Q: What does DFT-PBEsol give for TlHg2LiTe4 (#5)?
A: The energy relative to the I-42m ordering is 0.654 meV/atom.

As measured, Pd3Si (Pnma) has a density of 10.118 g/cm³ (X-ray).
Task: estimate the DFT-r2SCAN result for Pd3Si (#221).
Answer: D_calc 10.18 g/cm^3, mean nearest-neighbor separation 2.716 Å, unit cell dimension a 3.841 Å and ⟨d⟩ from the Pd site to its 12 NNs 2.716 Å

Task: estimate the DFT-HSE06 result for SnAg2SrS4 (#23) (uniaxial ε_[010] = -2.4%, ε⊥ = 0).
Answer: calculated direct gap Eg,dir 1.978 eV

Q: What does DFT-r2SCAN give for GaCoInF6 (#5)?
A: The V/N is 16 A^3/atom.

As measured, unstrained SnCdAs2 (I-42d) has a refractive index of 3.7 (experimental value quoted from a compilation).
Q: What does DFT-PBEsol give for chalcopyrite SnCdAs2 (#122) (+1.5% (110) biaxial strain, out-of-plane dimension fixed)?
A: The reflectivity at 589 nm is 37.39 %, the index of refraction at 589 nm is 3.258, the k at 589 nm is 1.639, the index of refraction at 193 nm is 0.986 and the k at 193 nm is 2.237.

Task: estimate the DFT-HSE06 result for BaBF5 (#31) (biaxial ε∥ = +1.5%, (001) plane).
Answer: unit cell dimension a 5.082 Å, b 8.720 Å, cell length c 4.470 Å, D_calc 4.076 g/cm^3, mean nearest-neighbor separation 1.766 Å and shortest B–neighbor distance in the first coordination shell 1.376 Å

Q: What does DD-PBE0 give for HfGe7N8O4 (#44)?
A: The calculated direct gap Eg,dir is 1.648 eV.

Q: What does DFT-r2SCAN give for Ni5Ti (#65) (biaxial ε∥ = +1.5%, (001) plane)?
A: The unit cell dimension a is 3.583 Å, the b is 10.72 Å, the cell length c is 3.496 Å, the D_calc is 8.439 g/cm^3, the mean nearest-neighbor separation is 2.481 Å and the shortest Ti–neighbor distance in the first coordination shell is 2.503 Å.

Task: estimate the PET-OMAD-S (machine-learned potential) result for PbSnTeSe (Pmm2) (-1.5% uniaxial strain along [100]).
Answer: strain-induced change in total energy 0.721 meV/atom and uniaxial stress σ (positive in tension) -0.530 GPa

Task: estimate the MEAM (force field) result for CoV5 (#65) (biaxial ε∥ = +1.5%, (001) plane).
Answer: strain-induced change in total energy 4.134 meV/atom and average in-plane normal stress (+ tensile, − compressive) 3.286 GPa

Task: estimate the DFT-PBEsol result for TiPrGe (#129) (+2.4% (100) biaxial strain, out-of-plane dimension fixed) (remark: doubtful: the cells may be in different spin or electronic states, so their differences needn't come from the stated change).
Answer: magnetic moment per atom 1.0 μ_B/atom

Q: What does MEAM (force field) give for PdV4 (#69) (at p = 12 GPa)?
A: The V/N is 13 A^3/atom.